DFT results

Task: estimate the PBE+D3(BJ) result for monoclinic Sn2SSe3 (space group No. 6) (uniaxial ε_[001] = +2.4%, ε⊥ = 0).
Answer: mean nearest-neighbour distance 2.675 Å, shortest S–X distance (X in the first shell) 2.621 Å and largest S–ligand distance in the first coordination shell 2.645 Å

Task: estimate the r2SCAN meta-GGA result for trigonal NiCo2V3Si3 (space group No. 156) (uniaxial strain ε = +1.6% along [1-100]) (remark: doubtful: the run may have ended in a false, metastable or unconverged electronic or spin state).
Answer: total magnetic moment per atom 0.11 μ_B/atom

Task: estimate the HSE06@PBE result for CuPt-ordered AlInP2 (space group No. 160).
Answer: theoretical band gap 2.06 eV
As measured, Al0.5In0.5P (alloy, F-43m) has a smallest direct gap of 2.69 eV (film, 5 K).

Task: estimate the PW91 result for tetragonal MnLaPS (space group No. 129) (pressurized to 4 GPa).
Answer: total magnetic moment per atom 0.42 μ_B/atom

Task: estimate the DFT (PBE) result for wurtzite AlN (space group P63mc) (+0.8% uniaxial strain along [0001]).
Answer: strain averaged over the two transverse directions -0.154 %

Q: What does SCAN give for monoclinic HfSi5N8 (space group No. 6)?
A: The theoretical min. direct gap is 3.473 eV.

Q: What does CHGNet 0.3.0 (machine-learned potential) give for orthorhombic ZrSi2O6 (space group No. 21)?
A: The average volume per atom is 17.6 A^3/atom.

Q: What does HSE06@PBE give for trigonal Zn2CdTe3 (space group No. 156) (uniaxial strain ε = +2% along [1-100])?
A: The theoretical band gap is 1.39 eV.

Q: What does r2SCAN meta-GGA give for GaN ((0001)-plane biaxial strain: -2%)?
A: The low-frequency dielectric constant is 9.5.
As measured, unstrained GaN (P63mc) has a static permittivity of 9 (300 K).

Q: What does PBE0@PBE give for trigonal ZnHgS2 (space group No. 156) (pressurized to 2 GPa)?
A: The theoretical min. direct gap is 1.964 eV.

Q: What does SevenNet-l3i5 (machine-learned potential) give for tetragonal AlAgPtCo (space group No. 99)?
A: The G_VRH is 38.07 GPa, the Young's modulus (Voigt–Reuss–Hill average) is 107.3 GPa, the elastic stiffness coefficient c11 is 237.2 GPa, the elastic stiffness coefficient c12 is 153.2 GPa, the elastic stiffness coefficient c13 is 194.6 GPa and the elastic stiffness coefficient c33 is 222.4 GPa.

Task: estimate the DFT (PBEsol) result for rhombohedral MoWTaN3 (space group No. 146) ((0001) in-plane biaxial strain of +4.5%, no out-of-plane cell relaxation) (remark: doubtful: the average over energy may be far from the value at the Fermi level itself, and can even change the other way).
Answer: density of states within about 0.2 eV of the Fermi energy 0.546 states/eV per atom